## Zr3AlN (Cmcm), +3% uniaxial strain along [001], other dimensions held
r2SCAN+D3(BJ) results
calculated electronic band gap: 0.00 eV

## Ge1 In3 Pt4 (I4/mmm, #139)
r2SCAN meta-GGA results
calculated electronic band gap: 0.00 eV

## MnFe2CoNi (Fmm2), -1% uniaxial strain along [010]
HSE12s results
calculated electronic band gap: 0.00 eV

## Mg3LiAg2 (P4/mmm)
MN12-SX results
calculated electronic band gap: 0.00 eV

## Nb1 Pt1 Ti2 (Ama2, #40)
HSE06 hybrid DFT results
calculated electronic band gap: 0.00 eV

## Ge1 Ir2 Zn1 (Fm-3m, #225)
DFT (PBEsol) results
calculated electronic band gap: 0.00 eV

## Mo3 Se2 Te6 Zr1 (P3m1, #156)
vdW-DF2 results
calculated electronic band gap: 0.00 eV

## Hg2 Mg2 Se5 Sn1 (R3m, #160)
DFT (PBEsol) results
calculated electronic band gap: 0.00 eV

## C4H8N2O3 (P2_1, #4)
DSH results
calculated electronic band gap: 8.61 eV
observed: optical gap 4.95 eV (powder, 300 K, optical absorption onset)

## In2 Sn1 Zr5 (I4/mmm, #139)
TM results
calculated electronic band gap: 0.00 eV

## Cl1 Cs1 F2 (P6_3/mmc, #194)
SOGGA11-X results
calculated electronic band gap: 8.01 eV

## lithium oxide (P4_2/mnm, #136)
HSE06 hybrid DFT results
calculated electronic band gap: 5.24 eV
observed: Li2O (Fm-3m): band gap 8.0 eV

## Au1 Bi3 In3 (I4mm, #107)
HSEsol results
calculated electronic band gap: 0.00 eV

## B4 N2 P1 Sb1 (Cm, #8), -3% biaxial strain in the (100) plane, other dimensions held
GFN1-xTB (tight binding) results
calculated electronic band gap: 0.00 eV

## LiNbO3-type ZnGeO3 (R3c)
DFT (PBEsol) results
calculated electronic band gap: 1.64 eV

## C16H22Br6F2Sb2Sn (P-1)
HSE06+D3(BJ) results
calculated electronic band gap: 2.97 eV